[HSE06] Pb₂SnSi₁₃ (P-42m, No. 111), (001) biaxial strain, ε = +2.4%: calculated bandgap = 0.45 eV
[r2SCAN] In₃Pt₄Y₂ (P-3m1, No. 164): calculated bandgap = 0.00 eV
[B1WC] BaTi2O5 (Pnma): calculated bandgap = 4.28 eV [measured: BaTi2O5 (C2): band gap = 3.4 eV (single crystal, optical absorption edge)]
[HSE06] Fe₈Nb₃Ta (R3m, No. 160), spin-paired calculation: calculated bandgap = 0.00 eV
[OFR2] HfZr2Ag (P4/mmm), -1% biaxial strain in the (110) plane: calculated bandgap = 0.00 eV
[PBEsol] CsMnBr3 (P63/mmc), +2% biaxial strain in the (0001) plane (remark: not the ground state): calculated bandgap = 0.89 eV
[PBEsol+DMFT] Sc4PdAu2Ga (R-3m): calculated bandgap = 0.00 eV
[AM05] cupric molybdate-III, (001) biaxial strain, ε = -1%: calculated bandgap = 0.00 eV
[SCAN+rVV10] Pd₂RhFe₅ (I4/mmm, No. 139): calculated bandgap = 0.00 eV
[PBEsol] Np (P4/nmm), +3% biaxial strain in the (001) plane, other dimensions held: calculated bandgap = 0.00 eV [measured: unstrained Np (β, P4/nmm): band gap = 0 eV (metallic, no gap)]
[HSE06] AlGaMgSe₂TeS (P1, No. 1), P1 configuration, 50% heteroatomic pairs: calculated bandgap = 2.58 eV
[HSE06] YbKBr₃ (Pm-3m, No. 221), (111)-plane biaxial strain: +1.5%, cell clamped out of plane (remark: 4f levels left out): calculated bandgap = 5.01 eV
[HSE06] Zn₃Mg₂S₅ (Imm2, No. 44): calculated bandgap = 3.67 eV
[PBE0@PBE] zirconium orthogermanate (ZrGeO₄) (R-3m, No. 166): calculated bandgap = 3.73 eV
[LDA] Mo5Ru3Ni2 (Cm), at 7.5 GPa: calculated bandgap = 0.00 eV
[HISS] Hf3ZrO8 (Amm2), +3% biaxial strain in the (001) plane: calculated bandgap = 6.40 eV
[HSE06] Sc4SbTe4 (C2/m), +1% uniaxial strain along [001]: calculated bandgap = 0.00 eV
[PBEsol+D3(BJ)] Zn₃Cd₃SeTe₅ (P2/m, No. 10): calculated bandgap = 0.00 eV
[mBEEF] As₄SeS₂ (R-3m, No. 166): calculated bandgap = 0.00 eV
[PBEsol+DMFT] Ti7Fe4Co2 (C2/m), at 12 GPa: calculated bandgap = 0.00 eV
[PBEsol] CsMg3ZnNAs2 (Pmm2): calculated bandgap = 0.00 eV
[HSE06] SiO2 (P21): calculated bandgap = 7.40 eV [measured: SiO2 (hexagonal, P3121): band gap = 8.9 eV (direct)]
[GLLB-SC] Nb₄NaK₃O₁₂ (Im-3m, No. 229), (111) biaxial strain, ε = -3.6%: calculated bandgap = 3.65 eV
[AM05] silver aluminium diselenide (AgAlSe₂) (P-4m2, No. 115), (001) biaxial strain, ε = -3%: calculated bandgap = 0.81 eV [measured: unstrained AgAlSe2 (chalcopyrite, I-42d): band gap = 2.55 eV]